DFT results

| compound | symmetry | functional | volume [Å³/atom] | lab value |
|---|---|---|---|---|
| Au5HCl4 | I4/mmm | rVV10 | 24 | - |
| ZrSi3C2Ge2 | P3m1 | rVV10 | 16 | - |
| AlGaN2 | R-3m | LDA | 9 | - |
| α-CsCl | Pm-3m | PBEsol | 34 | volume = 35.04 Å³/atom (diffraction) |